When AgMg2InSe4 (No. 8) is calculated with GGA-PBE (remark: doubtful: the gap is so narrow that the bands may be inverted), the hole effective mass mh* harmonically averaged over directions is 0.733 m₀.

We ran LDA on SnPtSe4 (No. 13) (-2.4% uniaxial deformation along [010]) (remark: doubtful: the gap is so narrow that the bands may be crossed or inverted) and found that its theoretical smallest direct gap is 0.092 eV.

When PtAu (No. 227) is calculated with PET-OMAD-S (machine-learned potential), the total energy with respect to the R-3m-ordered phase is 3.850 meV per atom.

When Hf2ZrO6 (No. 164) (under 10 GPa pressure) is calculated with GGA-PBE, the theoretical smallest direct gap is 3.850 eV.

We ran GGA-PBE on Sn9C (No. 8) and found that its ΔEf is 0.30 eV per atom.

When Hf4WC5 (No. 166) (+1.6% uniaxial deformation along [0001]) is calculated with r²SCAN, the density of states N(E) averaged over approximately EF ± 0.2 eV is 0.169 states/eV per atom.

We ran LDA on WRu3 (No. 47) and found that its ΔEf is 0.07 eV per atom.

Experimentally, Rb2SiF6 (Fm-3m) has a highest zone-centre phonon of 732 cm⁻¹ (powder, infrared absorption in Nujol mull). We ran r²SCAN on cubic Rb2SiF6 (Fm-3m) (remark: without LO-TO splitting) and found that its highest optical phonon frequency at Γ is 726 1/cm.

When SnSi2Ge3 (No. 8) (ordered, space group Cm) is calculated with rSCAN (remark: doubtful), the average electron effective mass is 0.09 m₀.

When tetragonal WO3 (P4/ncc) is calculated with LDA, the total energy with respect to the P-421m structure is -1.63 meV per atom.

We ran GGA-PBE on AuGaGeSe4 (I-4) and found that its incompressibility is 33 GPa.

When InAl3As3Sb (No. 46) (in the GaAl3As3Sb lattice) is calculated with GGA-PBEsol, the average nearest-neighbor distance ⟨dNN⟩ is 2.473 angstrom and the mean In-site bond distance (CN = 4) is 2.613 angstrom.